Relaxed structures from a DFT study of K on B's site in BN (F-43m)

They can include metastable forms and reference structures, such as a clean host or a free molecule. Learned potentials proposed many of the starting structures, and made any amorphous part.

A periodic cell (B63KN64), relaxed in HSE06 with forces of up to 0.17 eV/Å left:
128
Lattice="-7.2194 0 7.2194 0 7.2194 7.2194 -7.2194 7.2194 0" pbc="T T T"
K -7.219 7.219 0.528
N -2.704 2.703 2.691
N -4.516 4.515 2.691
N -6.33 6.329 2.682
N -8.109 8.108 2.682
B -1.807 1.805 3.598
B -3.61 3.609 3.596
B -5.414 5.412 3.599
B -7.22 7.218 3.607
N -4.511 2.708 4.496
N -6.317 4.516 4.498
N -2.71 4.509 4.496
N -8.123 6.315 4.505
N -4.518 6.316 4.498
N -9.922 8.121 4.498
N -6.316 8.122 4.505
N -8.123 9.921 4.498
B -3.605 1.805 5.396
B -5.414 3.613 5.396
B -1.806 3.605 5.397
B -7.218 5.412 5.41
B -3.615 5.413 5.396
B -9.026 7.22 5.41
B -5.414 7.217 5.41
B -7.222 9.024 5.41
N -6.308 2.72 6.303
N -8.119 4.513 6.31
N -4.514 4.512 6.301
N -9.925 6.32 6.31
N -6.318 6.316 6.308
N -2.721 6.306 6.302
N -11.718 8.131 6.303
N -8.122 8.12 6.308
N -4.515 8.117 6.31
N -9.926 9.925 6.301
N -6.321 9.924 6.31
N -8.132 11.718 6.303
B -5.336 1.882 7.174
B -7.209 3.614 7.209
B -3.61 3.609 7.198
B -1.884 5.335 7.174
B -9.023 5.415 7.215
B -5.415 5.414 7.212
B -10.825 7.23 7.209
B -7.22 7.218 7.215
B -3.615 7.207 7.209
B -9.024 9.023 7.211
B -5.417 9.021 7.215
B -7.231 10.823 7.209
N -8.101 2.709 8.11
N -9.925 4.513 8.114
N -6.312 4.516 8.117
N -11.729 6.337 8.111
N -8.12 6.318 8.114
N -4.518 6.31 8.117
N -9.922 8.127 8.117
N -6.319 8.119 8.115
N -2.71 8.1 8.111
N -8.128 9.92 8.117
N -4.515 9.923 8.114
N -11.686 9.972 8.128
N -9.973 11.684 8.128
N -6.339 11.728 8.11
N -13.234 8.423 8.287
N -8.424 13.234 8.286
B -9.021 3.613 9.015
B -5.401 3.639 9.031
B -10.826 5.417 9.015
B -7.218 5.418 9.022
B -3.64 5.4 9.032
B -9.02 7.22 9.022
B -5.419 7.217 9.022
B -10.799 9.037 9.032
B -7.221 9.019 9.022
B -3.614 9.02 9.015
B -9.038 10.798 9.032
B -5.418 10.824 9.015
B -7.177 1.913 9.073
B -1.915 7.176 9.073
B -12.525 7.261 9.073
B -7.263 12.524 9.073
N -8.121 4.513 9.918
N -9.925 6.317 9.918
N -6.317 6.316 9.92
N -8.123 8.121 9.92
N -4.515 8.12 9.918
N -9.924 9.923 9.932
N -6.319 9.924 9.918
N -11.735 11.733 9.933
N -11.685 8.136 9.964
N -13.522 9.973 9.964
N -8.138 11.684 9.965
N -9.974 13.52 9.965
B -7.217 3.627 10.839
B -9.019 5.42 10.825
B -5.417 5.416 10.832
B -10.812 7.221 10.838
B -7.22 7.219 10.831
B -3.628 7.215 10.839
B -9.023 9.021 10.832
B -5.421 9.017 10.825
B -10.83 10.828 10.837
B -7.223 10.81 10.839
B -12.621 9.037 10.853
B -9.039 12.619 10.853
N -8.121 6.318 11.717
N -9.948 8.118 11.708
N -6.319 8.119 11.718
N -11.73 9.928 11.736
N -8.119 9.945 11.709
N -13.54 11.71 11.708
N -9.93 11.728 11.736
N -11.712 13.539 11.709
B -9.018 7.251 12.616
B -10.827 9.023 12.631
B -7.252 9.015 12.617
B -12.635 10.831 12.631
B -9.025 10.825 12.631
B -14.407 12.64 12.616
B -10.832 12.633 12.631
B -12.642 14.406 12.617
N -8.248 8.245 13.383
N -13.411 13.41 13.383
N -9.948 9.947 13.536
N -11.711 11.71 13.536
B -9.029 9.027 14.375
B -10.83 10.828 14.429
B -12.63 12.629 14.376

A periodic cell (B63KN64, charge -2), relaxed in HSE06 with forces of up to 0.19 eV/Å left:
128
Lattice="-7.2194 0 7.2194 0 7.2194 7.2194 -7.2194 7.2194 0" pbc="T T T"
K -7.218 7.219 0.024
N -2.705 2.703 2.702
N -4.515 4.514 2.702
N -6.327 6.325 2.704
N -8.113 8.111 2.704
B -3.61 3.609 3.608
B -5.422 5.421 3.603
B -7.22 7.218 3.601
B -9.017 9.016 3.603
N -4.514 2.705 4.511
N -6.316 4.513 4.511
N -2.706 4.513 4.511
N -8.124 6.314 4.513
N -4.515 6.315 4.512
N -9.925 8.122 4.512
N -6.316 8.123 4.513
N -8.123 9.923 4.511
B -5.421 3.604 5.42
B -7.221 5.412 5.413
B -3.606 5.42 5.42
B -9.026 7.217 5.413
B -5.414 7.219 5.413
B -10.834 9.017 5.42
B -7.219 9.025 5.413
B -9.018 10.833 5.421
N -6.324 2.708 6.323
N -8.123 4.514 6.313
N -4.515 4.513 6.313
N -9.924 6.315 6.313
N -6.318 6.317 6.316
N -2.709 6.323 6.322
N -11.73 8.114 6.322
N -8.121 8.12 6.316
N -4.516 8.122 6.313
N -9.925 9.924 6.313
N -6.316 9.923 6.313
N -8.115 11.729 6.323
B -7.218 3.6 7.219
B -9.026 5.412 7.218
B -5.413 5.412 7.22
B -10.838 7.22 7.219
B -7.22 7.218 7.219
B -3.602 7.217 7.219
B -9.027 9.025 7.22
B -5.414 9.025 7.218
B -10.83 10.828 7.226
B -7.221 10.836 7.219
B -12.599 9.058 7.279
B -9.06 12.597 7.279
N -8.113 2.707 8.111
N -9.925 4.513 8.12
N -6.315 4.514 8.122
N -11.731 6.326 8.111
N -8.121 6.317 8.119
N -4.516 6.314 8.122
N -9.924 8.123 8.122
N -6.318 8.12 8.119
N -2.708 8.111 8.111
N -8.125 9.923 8.122
N -4.514 9.924 8.12
N -11.684 9.973 8.12
N -9.975 11.683 8.12
N -6.327 11.73 8.111
N -13.269 8.388 8.381
N -8.391 13.267 8.383
B -9.017 3.603 9.016
B -10.835 5.421 9.016
B -7.218 5.412 9.026
B -9.026 7.22 9.026
B -5.413 7.217 9.026
B -10.821 9.033 9.034
B -7.222 9.025 9.025
B -3.605 9.015 9.016
B -12.625 10.836 9.034
B -9.034 10.82 9.034
B -5.423 10.834 9.016
B -10.838 12.623 9.034
B -12.598 7.283 9.058
B -14.375 9.059 9.058
B -7.284 12.597 9.058
B -9.061 14.373 9.058
N -8.124 4.513 9.922
N -9.925 6.315 9.922
N -6.316 6.314 9.922
N -8.124 8.123 9.922
N -4.514 8.122 9.922
N -9.928 9.927 9.927
N -6.316 9.924 9.922
N -11.732 11.73 9.927
N -11.685 8.121 9.973
N -13.537 9.973 9.972
N -8.122 11.683 9.973
N -9.974 13.535 9.973
B -9.018 5.42 10.833
B -10.829 7.226 10.83
B -7.22 7.218 10.836
B -12.625 9.033 10.838
B -9.033 9.032 10.823
B -5.422 9.017 10.832
B -14.432 10.828 10.83
B -10.83 10.828 10.83
B -7.227 10.828 10.83
B -12.626 12.625 10.823
B -9.034 12.624 10.839
B -10.83 14.43 10.83
N -8.115 6.323 11.726
N -9.972 8.12 11.685
N -6.324 8.114 11.726
N -11.731 9.927 11.73
N -8.122 9.971 11.685
N -13.538 11.686 11.685
N -9.928 11.73 11.731
N -11.687 13.536 11.686
B -9.055 7.279 12.601
B -10.837 9.031 12.626
B -7.28 9.054 12.6
B -12.627 10.821 12.626
B -9.033 10.835 12.626
B -14.379 12.603 12.601
B -10.823 12.625 12.626
B -12.604 14.378 12.601
N -8.376 8.374 13.275
N -13.284 13.283 13.276
N -9.972 9.97 13.535
N -11.688 11.686 13.536
B -9.056 9.055 14.374
B -10.829 10.828 14.431
B -12.603 12.602 14.374

A periodic cell (B63KN64, charge -1, net moment 1 μB), relaxed in HSE06 with forces of up to 0.50 eV/Å left:
128
Lattice="-7.2194 0 7.2194 0 7.2194 7.2194 -7.2194 7.2194 0" pbc="T T T"
K -7.218 7.227 0.305
N -2.705 2.704 2.695
N -4.518 4.516 2.695
N -6.332 6.332 2.688
N -8.11 8.109 2.689
B -1.802 1.801 3.599
B -3.612 3.61 3.602
B -5.421 5.419 3.599
B -7.221 7.22 3.603
N -4.513 2.707 4.503
N -6.318 4.515 4.504
N -2.71 4.512 4.503
N -8.126 6.315 4.509
N -4.517 6.316 4.503
N -9.925 8.123 4.504
N -6.317 8.124 4.51
N -8.124 9.924 4.504
B -3.611 1.801 5.409
B -5.419 3.61 5.41
B -1.804 3.609 5.409
B -7.22 5.413 5.411
B -3.613 5.418 5.409
B -9.027 7.221 5.411
B -5.414 7.218 5.412
B -7.222 9.026 5.412
N -6.315 2.712 6.316
N -8.122 4.514 6.312
N -4.516 4.513 6.306
N -9.926 6.319 6.312
N -6.319 6.317 6.312
N -2.715 6.312 6.315
N -11.729 8.126 6.316
N -8.123 8.122 6.313
N -4.516 8.12 6.312
N -9.927 9.925 6.305
N -6.321 9.925 6.313
N -8.129 11.725 6.315
B -7.213 3.608 7.215
B -3.612 3.61 7.212
B -9.026 5.415 7.217
B -5.414 5.414 7.215
B -10.832 7.228 7.214
B -7.22 7.22 7.217
B -3.609 7.211 7.214
B -9.027 9.026 7.215
B -5.416 9.024 7.217
B -12.567 9.093 7.233
B -7.23 10.832 7.214
B -9.091 12.569 7.235
N -8.104 2.705 8.111
N -9.927 4.513 8.116
N -6.313 4.516 8.12
N -11.735 6.336 8.11
N -8.122 6.319 8.117
N -4.517 6.312 8.12
N -9.924 8.127 8.12
N -6.32 8.121 8.117
N -2.708 8.104 8.111
N -8.129 9.923 8.12
N -4.515 9.926 8.117
N -11.677 9.983 8.125
N -9.985 11.675 8.123
N -6.337 11.734 8.11
N -13.213 8.447 8.375
N -8.437 13.223 8.361
B -9.019 3.607 9.014
B -5.401 3.633 9.035
B -10.833 5.421 9.014
B -7.22 5.416 9.024
B -9.025 7.221 9.025
B -5.417 7.218 9.024
B -10.808 9.039 9.035
B -7.222 9.024 9.025
B -3.609 9.018 9.014
B -9.04 10.81 9.034
B -5.423 10.832 9.014
B -10.85 12.62 9.034
B -12.561 7.276 9.069
B -14.384 9.1 9.07
B -7.281 12.562 9.064
B -9.097 14.38 9.063
N -8.124 4.512 9.92
N -9.929 6.316 9.92
N -6.318 6.316 9.921
N -8.125 8.123 9.921
N -4.514 8.122 9.92
N -9.925 9.925 9.932
N -6.318 9.927 9.921
N -11.734 11.734 9.933
N -11.684 8.131 9.973
N -13.529 9.976 9.974
N -8.131 11.683 9.973
N -9.977 13.53 9.972
B -7.216 3.62 10.837
B -9.02 5.421 10.827
B -10.821 7.225 10.836
B -7.221 7.219 10.833
B -3.621 7.214 10.836
B -9.028 9.027 10.831
B -5.422 9.018 10.827
B -10.829 10.83 10.836
B -7.226 10.819 10.836
B -12.633 12.632 10.829
B -9.039 12.621 10.847
B -12.621 9.038 10.851
N -8.122 6.32 11.721
N -9.961 8.12 11.698
N -6.322 8.119 11.721
N -11.73 9.93 11.736
N -8.121 9.958 11.7
N -13.539 11.7 11.699
N -9.93 11.73 11.736
N -11.701 13.537 11.698
B -9.037 7.26 12.608
B -10.831 9.027 12.63
B -7.264 9.032 12.608
B -12.633 10.827 12.63
B -9.029 10.83 12.63
B -14.4 12.623 12.608
B -10.829 12.631 12.629
B -12.626 14.396 12.607
N -8.308 8.302 13.325
N -13.356 13.352 13.323
N -9.958 9.957 13.536
N -11.703 11.702 13.534
B -9.042 9.038 14.374
B -10.831 10.829 14.429
B -12.622 12.618 14.373

A periodic cell (B63KN64, net moment 2 μB), relaxed in HSE06 with forces of up to 0.11 eV/Å left:
128
Lattice="-7.2194 0 7.2194 0 7.2194 7.2194 -7.2194 7.2194 0" pbc="T T T"
K -0.146 0.129 0.147
N -2.705 2.698 2.696
N -4.513 4.506 2.697
N -6.323 6.316 2.692
N -8.112 8.104 2.691
B -3.61 3.603 3.603
B -5.414 5.407 3.601
B -7.217 7.21 3.604
B -3.611 7.209 3.605
B -9.024 9.017 3.604
B -5.407 9.028 3.625
B -7.217 10.834 3.616
N -4.512 2.7 4.504
N -6.314 4.507 4.505
N -2.707 4.505 4.504
N -8.123 6.31 4.507
N -4.514 6.307 4.505
N -9.926 8.117 4.505
N -6.317 8.116 4.507
N -8.124 9.919 4.505
B -5.412 3.604 5.406
B -7.219 5.41 5.409
B -3.613 5.404 5.405
B -9.026 7.215 5.412
B -5.417 7.212 5.409
B -10.828 9.015 5.411
B -7.222 9.02 5.411
B -3.632 9.029 5.402
B -9.022 10.821 5.41
B -5.417 10.825 5.41
N -6.319 2.698 6.313
N -8.123 4.509 6.309
N -4.514 4.507 6.306
N -9.927 6.313 6.311
N -6.318 6.311 6.31
N -2.706 6.312 6.312
N -11.727 8.118 6.317
N -8.123 8.116 6.311
N -4.516 8.116 6.309
N -9.927 9.92 6.308
N -6.32 9.92 6.311
N -8.125 11.721 6.317
B -7.215 3.606 7.211
B -3.611 3.603 7.211
B -9.027 5.412 7.216
B -5.416 5.408 7.213
B -10.831 7.218 7.217
B -7.222 7.214 7.215
B -3.615 7.208 7.211
B -9.026 9.019 7.215
B -5.419 9.02 7.215
B -12.57 9.064 7.236
B -7.225 10.824 7.216
B -3.624 10.836 7.215
B -9.074 12.561 7.232
N -8.111 2.695 8.104
N -9.926 4.507 8.116
N -6.317 4.508 8.115
N -11.729 6.321 8.115
N -8.123 6.313 8.115
N -4.516 6.309 8.116
N -9.925 8.12 8.119
N -6.32 8.116 8.115
N -2.703 8.104 8.104
N -8.127 9.918 8.119
N -4.514 9.92 8.116
N -11.689 9.967 8.121
N -9.973 11.683 8.121
N -6.328 11.723 8.115
N -13.24 8.378 8.365
N -8.392 13.229 8.37
B -9.024 3.606 9.019
B -5.406 3.624 9.03
B -10.831 5.412 9.015
B -7.221 5.411 9.021
B -3.632 5.399 9.03
B -9.026 7.215 9.02
B -5.419 7.215 9.021
B -10.813 9.028 9.028
B -7.221 9.019 9.02
B -3.614 9.018 9.019
B -9.035 10.806 9.029
B -5.418 10.824 9.016
B -12.571 7.24 9.061
B -14.388 9.077 9.074
B -7.242 12.564 9.063
B -9.087 14.386 9.078
N -8.124 4.507 9.919
N -9.927 6.309 9.92
N -6.32 6.313 9.92
N -8.127 8.12 9.918
N -4.514 8.117 9.919
N -9.929 9.923 9.924
N -6.316 9.921 9.92
N -11.736 11.73 9.927
N -11.69 8.121 9.965
N -13.532 9.965 9.964
N -8.128 11.685 9.964
N -9.972 13.525 9.965
B -9.022 5.409 10.822
B -7.223 7.216 10.824
B -9.034 9.027 10.808
B -5.417 9.016 10.823
B -10.834 10.827 10.829
B -7.215 10.823 10.825
B -12.635 12.628 10.827
B -9.035 12.62 10.845
B -10.842 14.431 10.837
N -8.124 6.318 11.721
N -9.968 8.122 11.688
N -6.325 8.117 11.721
N -11.736 9.926 11.73
N -8.128 9.961 11.688
N -13.542 11.702 11.702
N -9.933 11.729 11.73
N -11.709 13.535 11.701
B -9.073 7.224 12.565
B -7.231 9.065 12.565
B -9.035 10.844 12.622
B -14.394 12.617 12.618
B -10.832 12.63 12.63
B -12.623 14.388 12.619
N -8.384 8.374 13.234
N -13.373 13.367 13.361
N -9.97 9.963 13.525
N -11.71 11.703 13.534
B -9.087 9.08 14.396
B -12.625 12.62 14.389

A periodic cell (B63KN64, charge +1, net moment 1 μB), relaxed in HSE06 with forces of up to 0.25 eV/Å left:
128
Lattice="-7.2194 0 7.2194 0 7.2194 7.2194 -7.2194 7.2194 0" pbc="T T T"
B -3.618 3.616 0.001
K -0.095 0.116 0.154
B -1.808 3.613 1.806
N -2.705 2.702 2.701
N -4.511 4.509 2.701
N -6.322 6.321 2.694
N -8.112 8.111 2.695
B -3.618 0 3.618
B -1.808 1.806 3.614
B -7.207 3.604 3.609
B -3.608 3.606 3.606
B -0.001 3.617 3.619
B -9.031 5.405 3.632
B -5.408 5.406 3.607
B -7.217 7.216 3.614
B -3.605 7.205 3.609
B -5.406 9.031 3.634
N -4.51 2.703 4.507
N -6.311 4.51 4.508
N -2.705 4.508 4.506
N -8.12 6.314 4.51
N -4.512 6.309 4.508
N -9.924 8.121 4.508
N -6.315 8.119 4.51
N -8.123 9.922 4.508
B -9.03 3.629 5.406
B -5.407 3.607 5.406
B -7.216 5.413 5.414
B -3.611 5.404 5.405
B -9.024 7.219 5.416
B -5.415 7.214 5.414
B -10.826 9.02 5.411
B -7.221 9.023 5.416
B -3.631 9.029 5.405
B -9.022 10.824 5.411
B -5.414 10.825 5.411
N -6.319 2.697 6.319
N -8.121 4.511 6.312
N -4.512 4.509 6.308
N -9.924 6.316 6.314
N -6.315 6.313 6.312
N -2.703 6.316 6.316
N -11.729 8.118 6.32
N -8.12 8.119 6.313
N -4.513 8.119 6.312
N -9.925 9.923 6.309
N -6.317 9.923 6.314
N -8.12 11.727 6.318
B -7.216 3.615 7.215
B -3.607 3.606 7.206
B -9.024 5.416 7.22
B -5.415 5.413 7.215
B -10.825 7.219 7.218
B -7.219 7.217 7.217
B -3.617 7.213 7.215
B -9.022 9.021 7.215
B -5.417 9.022 7.219
B -12.559 9.079 7.218
B -7.221 10.824 7.217
B -9.08 12.56 7.215
N -8.11 2.697 8.11
N -9.925 4.509 8.12
N -6.315 4.511 8.118
N -11.732 6.324 8.115
N -8.12 6.315 8.117
N -4.513 6.313 8.118
N -9.922 8.122 8.12
N -6.317 8.118 8.117
N -2.7 8.109 8.11
N -8.123 9.921 8.12
N -4.511 9.923 8.12
N -11.691 9.964 8.125
N -9.964 11.691 8.124
N -6.326 11.73 8.114
N -13.234 8.399 8.392
N -8.398 13.242 8.381
B -5.404 3.632 9.032
B -10.828 5.411 9.019
B -7.221 5.415 9.023
B -3.632 5.404 9.031
B -9.022 7.215 9.021
B -5.417 7.219 9.023
B -10.803 9.029 9.029
B -7.217 9.02 9.021
B -3.616 9.025 9.026
B -9.03 10.804 9.028
B -5.413 10.826 9.019
B -12.558 7.221 9.08
B -14.415 9.092 9.091
B -7.223 12.56 9.075
B -9.092 14.416 9.087
N -8.122 4.508 9.921
N -9.926 6.31 9.921
N -6.316 6.315 9.922
N -8.123 8.121 9.919
N -4.511 8.121 9.921
N -9.925 9.925 9.924
N -6.313 9.924 9.921
N -11.732 11.732 9.927
N -11.689 8.127 9.965
N -13.526 9.965 9.963
N -8.128 11.69 9.962
N -9.965 13.526 9.962
B -9.022 5.409 10.823
B -7.22 7.217 10.823
B -9.029 9.027 10.806
B -5.412 9.02 10.824
B -10.83 10.829 10.831
B -12.631 12.63 10.826
N -8.12 6.318 11.723
N -9.96 8.124 11.693
N -6.321 8.116 11.724
N -11.732 9.927 11.731
N -8.126 9.958 11.694
N -13.538 11.699 11.697
N -9.927 11.731 11.731
N -11.7 13.536 11.697
B -9.074 7.212 12.563
B -7.218 9.069 12.564
B -14.39 12.612 12.609
B -10.826 12.632 12.631
B -12.614 14.388 12.609
N -8.385 8.374 13.249
N -13.361 13.358 13.35
N -9.961 9.96 13.525
N -11.7 11.699 13.533
B -9.088 9.084 14.418
B -12.613 12.611 14.386

A periodic cell (B63KN64, charge +2, net moment 2 μB), relaxed in DD-RSH-CAM with forces of up to 0.11 eV/Å left:
128
Lattice="-7.2194 0 7.2194 0 7.2194 7.2194 -7.2194 7.2194 0" pbc="T T T"
B -1.867 1.866 0
B -3.61 3.609 0.01
B -5.353 5.352 0
K -7.222 7.212 0.01
B -3.618 1.811 1.812
B -5.408 3.601 1.812
B -1.812 3.617 1.812
B -3.602 5.407 1.812
N -2.708 2.707 2.705
N -4.513 4.512 2.705
N -6.323 6.322 2.698
N -8.117 8.115 2.698
B -3.611 0.009 3.61
B -5.409 1.81 3.603
B -1.811 1.81 3.615
B -7.209 3.608 3.61
B -3.61 3.609 3.61
B -0.01 3.609 3.61
B -9.03 5.409 3.634
B -5.409 5.408 3.615
B -1.811 5.408 3.603
B -7.22 7.218 3.618
B -3.61 7.209 3.61
B -5.411 9.028 3.633
N -4.512 2.707 4.509
N -6.315 4.513 4.509
N -2.708 4.511 4.509
N -8.123 6.315 4.511
N -4.514 6.314 4.509
N -9.925 8.123 4.509
N -6.317 8.121 4.51
N -8.124 9.924 4.509
B -3.602 1.811 5.407
B -7.22 1.867 5.354
B -9.029 3.631 5.411
B -5.408 3.617 5.407
B -1.812 3.601 5.407
B -10.807 5.409 5.411
B -7.217 5.418 5.417
B -3.618 5.407 5.407
B -12.571 7.218 5.353
B -9.021 7.222 5.417
B -5.419 7.215 5.417
B -1.867 7.22 5.354
B -7.223 9.02 5.417
B -3.633 9.027 5.411
B -5.411 10.805 5.411
B -7.218 12.571 5.353
N -6.32 2.706 6.319
N -8.122 4.513 6.315
N -4.514 4.513 6.312
N -9.926 6.317 6.315
N -6.318 6.316 6.315
N -2.706 6.32 6.32
N -11.733 8.118 6.319
N -8.122 8.12 6.315
N -4.514 8.12 6.315
N -9.925 9.924 6.312
N -6.318 9.924 6.315
N -8.118 11.732 6.32
B -5.349 1.87 7.22
B -7.219 3.621 7.22
B -3.611 3.608 7.208
B -9.021 5.417 7.222
B -5.418 5.417 7.216
B -10.818 7.22 7.22
B -7.22 7.218 7.219
B -3.622 7.218 7.22
B -9.021 9.02 7.216
B -5.419 9.02 7.222
B -7.221 10.816 7.22
B -9.091 12.567 7.223
N -8.117 2.705 8.115
N -9.927 4.512 8.122
N -6.316 4.513 8.121
N -11.734 6.321 8.115
N -8.122 6.316 8.12
N -4.514 6.315 8.121
N -9.925 8.122 8.121
N -6.318 8.121 8.12
N -2.705 8.116 8.116
N -8.123 9.924 8.121
N -4.513 9.925 8.122
N -11.697 9.961 8.127
N -9.964 11.694 8.127
N -6.323 11.733 8.115
N -13.27 8.389 8.376
N -8.394 13.265 8.384
B -5.41 3.632 9.03
B -7.222 5.417 9.021
B -3.634 5.408 9.03
B -9.021 7.216 9.021
B -5.419 7.221 9.021
B -10.806 9.028 9.03
B -7.217 9.02 9.021
B -9.031 10.804 9.03
B -7.217 1.867 9.084
B -12.571 7.221 9.084
B -1.87 7.215 9.086
B -7.223 12.569 9.086
N -8.125 4.512 9.924
N -9.926 6.313 9.924
N -6.318 6.316 9.924
N -8.122 8.121 9.924
N -4.513 8.124 9.924
N -9.926 9.924 9.927
N -6.315 9.925 9.924
N -11.734 11.731 9.927
N -11.699 8.125 9.957
N -13.533 9.959 9.957
N -8.128 11.696 9.959
N -9.962 13.53 9.959
B -5.412 5.41 10.809
B -7.22 7.219 10.817
B -9.028 9.026 10.809
B -10.83 10.828 10.83
N -8.117 6.321 11.734
N -9.96 8.125 11.698
N -6.322 8.117 11.733
N -11.732 9.925 11.73
N -8.127 9.959 11.698
N -13.532 11.697 11.698
N -9.927 11.73 11.73
N -11.699 13.53 11.697
N -8.379 8.382 13.275
N -13.275 13.277 13.273
N -9.959 9.958 13.531
N -11.7 11.698 13.531

A periodic cell (B63KN64, charge +1, net moment 3 μB), relaxed in DD-RSH-CAM with forces of up to 0.14 eV/Å left:
128
Lattice="-7.2194 0 7.2194 0 7.2194 7.2194 -7.2194 7.2194 0" pbc="T T T"
B -3.61 3.609 0.012
B -3.613 1.805 1.81
B -5.414 3.606 1.81
B -1.807 3.611 1.81
B -3.608 5.412 1.81
N -2.707 2.706 2.704
N -4.514 4.512 2.704
N -6.325 6.324 2.697
N -8.114 8.113 2.698
B -3.608 0.004 3.611
B -5.409 1.81 3.605
B -1.805 1.804 3.608
B -7.215 3.611 3.61
B -3.61 3.609 3.609
B -0.005 3.606 3.61
B -9.031 5.408 3.627
B -5.415 5.414 3.608
B -1.812 5.407 3.605
B -7.22 7.218 3.611
B -3.613 7.214 3.61
B -5.409 9.029 3.628
N -4.512 2.707 4.51
N -6.315 4.512 4.51
N -2.709 4.51 4.51
N -8.122 6.316 4.513
N -4.514 6.313 4.509
N -9.926 8.124 4.509
N -6.318 8.121 4.513
N -8.125 9.924 4.51
B -3.603 1.808 5.411
B -7.223 1.867 5.357
B -9.03 3.63 5.412
B -5.41 3.616 5.411
B -1.81 3.602 5.411
B -10.808 5.409 5.412
B -7.217 5.417 5.415
B -3.617 5.409 5.411
B -12.571 7.215 5.357
B -9.022 7.222 5.415
B -5.418 7.215 5.415
B -1.869 7.222 5.357
B -7.223 9.02 5.415
B -3.631 9.028 5.412
B -5.41 10.807 5.412
B -7.217 12.57 5.357
N -6.319 2.707 6.319
N -8.122 4.515 6.315
N -4.513 4.511 6.312
N -9.923 6.317 6.316
N -6.318 6.316 6.316
N -2.708 6.317 6.319
N -11.732 8.119 6.319
N -8.122 8.12 6.316
N -4.516 8.12 6.315
N -9.927 9.926 6.312
N -6.318 9.922 6.316
N -8.12 11.73 6.319
B -7.217 3.615 7.219
B -3.61 3.609 7.218
B -9.022 5.416 7.223
B -5.415 5.414 7.217
B -10.823 7.221 7.219
B -7.22 7.218 7.219
B -3.616 7.215 7.219
B -9.025 9.023 7.217
B -5.418 9.021 7.223
B -12.58 9.078 7.249
B -1.865 9.083 7.219
B -7.223 10.822 7.219
B -9.079 12.578 7.249
B -5.355 12.573 7.219
N -8.114 2.705 8.114
N -9.926 4.512 8.124
N -6.317 4.513 8.12
N -11.733 6.324 8.114
N -8.122 6.317 8.121
N -4.515 6.315 8.12
N -9.925 8.121 8.12
N -6.318 8.12 8.121
N -2.707 8.113 8.114
N -8.123 9.923 8.12
N -4.514 9.925 8.124
N -11.69 9.967 8.125
N -9.969 11.688 8.125
N -6.325 11.732 8.114
N -13.274 8.383 8.358
N -8.385 13.273 8.358
B -5.408 3.625 9.031
B -7.221 5.414 9.022
B -3.626 5.406 9.031
B -9.024 7.217 9.023
B -5.415 7.22 9.023
B -10.813 9.031 9.031
B -7.218 9.023 9.023
B -9.032 10.812 9.031
B -12.584 7.254 9.072
B -14.404 9.074 9.072
B -7.255 12.582 9.072
B -9.075 14.402 9.072
N -8.124 4.512 9.926
N -9.926 6.314 9.926
N -6.318 6.316 9.924
N -8.122 8.121 9.924
N -4.514 8.123 9.926
N -9.926 9.924 9.927
N -6.316 9.925 9.926
N -11.733 11.732 9.928
N -11.693 8.125 9.966
N -13.533 9.965 9.965
N -8.126 11.691 9.966
N -9.966 13.531 9.966
B -5.409 5.408 10.81
B -7.22 7.218 10.822
B -9.031 9.029 10.81
B -10.829 10.828 10.83
N -8.118 6.321 11.734
N -9.96 8.127 11.699
N -6.322 8.116 11.733
N -11.732 9.926 11.734
N -8.128 9.958 11.699
N -13.531 11.698 11.699
N -9.928 11.73 11.734
N -11.699 13.529 11.699
N -8.384 8.383 13.269
N -13.275 13.274 13.269
N -9.961 9.959 13.532
N -11.699 11.697 13.532
K -7.22 7.219 14.432
